Computed values

1. CoAu2Nb (P4/mmm): PET-OMat-S (machine-learned potential) (remark: doubtful: it relaxed to a cell whose proportions differ from the given one's by over 8%) cell volume per atom 16.2 Å3/atom
2. LaNaSi2O6 (P4/mmm): DFT-r2SCAN cell volume per atom 9.5 Å3/atom
3. CsCl-type SrSe (Pm-3m): DFT-r2SCAN cell volume per atom 27.6 Å3/atom [experiment: SrSe (Fm-3m): volume 30.23 Å³/atom (diffraction)]
4. Al2In4NAs5 (Pm): MACE-MPA-0 (machine-learned potential) cell volume per atom 24.7 Å3/atom
5. Zn3Rh2Y (P6/mmm): DFT-HSE06 cell volume per atom 16.7 Å3/atom
6. Lu3PBi2 (P-3m1), -1.5% biaxial strain in the (0001) plane: DFT-r2SCAN cell volume per atom 26.1 Å3/atom
7. Pb2SeS (P-4m2): DFT-PBEsol cell volume per atom 36.8 Å3/atom
8. V5B6 (Cmmm): DFT-r2SCAN cell volume per atom 8.7 Å3/atom
9. SnTi3 (Pm-3m), +1.2% biaxial strain in the (110) plane: DFT-HSE06 cell volume per atom 18.1 Å3/atom
10. ordered Cd0.125Zn0.875O (P3m1): DFT-HSE06 cell volume per atom 12.5 Å3/atom
11. Ga3B3P2Sb4 (Cm): PET-OMAD-S (machine-learned potential) cell volume per atom 19.7 Å3/atom
12. Al3PtRh2Hf3 (P-62m): MS-B86bl cell volume per atom 17.0 Å3/atom
13. Mg2Ni3Pt3 (Pmmm): DFT-PBEsol cell volume per atom 13.4 Å3/atom
14. Ba2MgN6Si6O6 (R-3): DFT-PBEsol cell volume per atom 13.6 Å3/atom
15. Cu4Zr6ScY (Pmm2): MACE-MPA-0 (machine-learned potential) cell volume per atom 20.2 Å3/atom
16. Pt6PdFe5 (Immm): SevenNet-l3i5 (machine-learned potential) cell volume per atom 14.1 Å3/atom
17. Ga3Sc4Ge (Pmm2): DFT-r2SCAN cell volume per atom 19.7 Å3/atom
18. AgLaSbF (P4/nmm), -2% uniaxial strain along [001]: PET-MAD-S 1.6 (machine-learned potential) cell volume per atom 21.3 Å3/atom
19. CuPd5Cd2 (I4/mmm): DFT-r2SCAN cell volume per atom 15.6 Å3/atom
20. Sr4Au3Sb (I4/mmm), -2% biaxial strain in the (001) plane: DFT-PBEsol cell volume per atom 27.3 Å3/atom
21. C14H14Cl2N2O4Pt (C2/c), at 1.5 GPa: HSE06+D3 cell volume per atom 10.0 Å3/atom [experiment: C14H14Cl2N2O4Pt (C2/c) at ambient pressure: volume 10.99 Å³/atom (150 K, diffraction)]
22. Cr4V5 (I4/mmm): DFT-PBEsol cell volume per atom 12.0 Å3/atom
23. C5H4N2S2 (P21/m): r2SCAN+D3(BJ) cell volume per atom 11.8 Å3/atom
24. AgNiB2F8 (P-3m1): SevenNet-l3i5 (machine-learned potential) cell volume per atom 14.5 Å3/atom
25. Pb2Sn2MgS5 (R3m): MACE-MPA-0 (machine-learned potential) cell volume per atom 24.5 Å3/atom
26. ordered W0.375Mo0.625 (Imm2): DFT-HSE06 cell volume per atom 15.6 Å3/atom
27. ordered Ta2In0.5Ga0.5 (C2/m), -1% biaxial strain in the (001) plane: DFT-PBEsol cell volume per atom 17.5 Å3/atom
28. Ba5Bi2OSe (P4/mmm): DFT-HSE06 cell volume per atom 37.9 Å3/atom
29. ordered Cd0.4Hg0.6S (R3m), -1.2% uniaxial strain along [1-100]: PET-MAD-S 1.6 (machine-learned potential) cell volume per atom 25.8 Å3/atom
30. Ca2IrGaO6 (C2/m): DFT-r2SCAN cell volume per atom 11.4 Å3/atom
31. TiSnBa2O6 (P4/mmm), started as Pmm2: SCAN cell volume per atom 13.4 Å3/atom
32. Sn2InFe3 (P6/mmm): WC (remark: not the ground state) cell volume per atom 17.3 Å3/atom